Simulation summary

Task: estimate the HSE06 result for a (10-10)-cut slab of Ca₃Mg₃In₂Ga (film thickness ~14 Å, plane indexed on the ordered lattice) (remark: doubtful).
Answer: DOS within ~0.2 eV of E_F 0.438 states/eV per atom

Q: What does r2SCAN+SOC give for Ta_Y in LaY₂In₉ [No. 123] (substitution level 1/4)?
A: The DOS within ~0.4 eV of E_F is 0.432 states/eV per atom.

Q: What does PBEsol+SOC give for PuRh₃ [No. 221]?
A: The DOS within ~0.4 eV of E_F is 2.268 states/eV per atom.

Q: What does PBEsol give for Nb₃Ni₂ [No. 139]?
A: The DOS within ~0.2 eV of E_F is 0.949 states/eV per atom, the Hill shear modulus is 53.08 GPa, the Young's modulus (Voigt–Reuss–Hill average) is 146.2 GPa, the elastic constant C11 is 242.9 GPa, the elastic constant C12 is 203.2 GPa and the elastic constant C13 is 148.9 GPa.

Q: What does PET-OMAD-S+D3(BJ) (machine-learned potential) give for Na₃Ba₂CaSb₂Bi [No. 38]?
A: The average volume per atom is 30.5 Å3/atom.

Q: What does LDA give for a neutral In vacancy (site 2 of 7) in In7GaP5As3 [P3m1] (48-atom cell, from the pure elements) (remark: doubtful: it includes the strain energy of another functional's geometry)?
A: The ΔE_f is 3.48 eV.

Measurements on Nb3Pt (Pm-3n) find a volume of 17.16 Å³/atom (diffraction).
Q: What does PBEsol give for A15 Nb₃Pt [No. 223]?
A: The average volume per atom is 16.8 Å3/atom.

Task: estimate the r2SCAN+SOC result for the (10-10) surface of IrAl2 [P-62m] (18.4 Å film).
Answer: calculated band gap 0.00 eV

Q: What does HSE06 give for Ba₄Sr₂N₃H₃ [No. 12]?
A: The Hill shear modulus is 20.40 GPa, the Young's modulus (Voigt–Reuss–Hill average) is 51.26 GPa, the mixing energy relative to Ba₂NH and Sr₂NH in the P-3m1 structure is 4.871 meV/atom, the Hill-averaged Poisson ratio is 0.257, the polycrystalline longitudinal elastic wave velocity v_l is 3.575 km/s and the transverse sound velocity v_t of the polycrystalline aggregate is 2.045 km/s.

Task: estimate the vdW-DF-cx result for the (10-10) surface of YPt2Al [P63/mmc] (11.2 Å film).
Answer: calculated band gap 0.00 eV

Task: estimate the r2SCAN+rVV10 result for Cs_Ba (8-fold site) in Ba₄IrO₆ [No. 167] (substitution level 1/16).
Answer: total spin moment m_s of the cell 5 μB and maximum local spin moment 0.681 μB

Q: What does MS1 give for Fe_Ni in IrRhNi₂Al₄ [No. 123] (substitution level 1/8) (remark: doubtful: it includes the strain energy of another functional's geometry)?
A: The substitutional energy is 0.35 eV.

Task: estimate the HSE06 result for a (11-20)-cut slab of TiZnGa (approximately 8 Å thick, with Al on the outermost Ga sites).
Answer: calculated band gap 0.00 eV

Task: estimate the r2SCAN+SOC result for La₃Y₆In₉Bi₂Te₁₆ [No. 1] (far configuration) (remark: doubtful: it includes the strain energy of another functional's geometry).
Answer: energy of the pair relative to the two isolated defects 0.057 eV

Task: estimate the PBEsol result for Asᵢ⁰ in SrPtCuAs₂ [No. 129] (30 atoms per supercell).
Answer: DOS within ~0.4 eV of E_F 0.289 states/eV per atom

Task: estimate the r2SCAN result for an YbPb(101) slab [No. 123] (13.8 Å slab).
Answer: surface energy 0.62 J/m²

Task: estimate the PBEsol result for a GaO(010) slab [No. 71] (4.0 Å slab).
Answer: E_vac − E_VBM 5.73 eV

Q: What does PBEsol give for a PbSn₂Te₃(100) slab [No. 71] (11.2 Å slab)?
A: The surface energy is 0.36 J/m².

Task: estimate the HSE12 result for Mn₂FeGa [No. 225].
Answer: calculated band gap 0.00 eV

Q: What does HSE06 give for V_O⁰ in Zr₆C₃O₂ [No. 12] (33 atoms per supercell)?
A: The DOS within ~0.4 eV of E_F is 0.271 states/eV per atom.

Task: estimate the PBEsol result for Ba₅Se₄Te [No. 71].
Answer: heat of formation -1.98 eV per atom

Task: estimate the MACE-MPA-0 (machine-learned potential) result for CaScCuSe₃ [No. 11].
Answer: softest optical mode frequency at q = 0 (negative if unstable) 55.22 1/cm

Q: What does PBEsol give for a Ti₂NbSn(001) slab [No. 63] (4.7 Å slab) (remark: doubtful: the cells may differ in a second way, such as a distortion that only some of them made, so their differences needn't come from the stated change)?
A: The E_vac − E_F is 4.42 eV.

Task: estimate the HSEsol result for As_Sn in Pt₂Zn₃Sn₂ [No. 194] (substitution level 1/12).
Answer: DOS within ~0.4 eV of E_F 0.224 states/eV per atom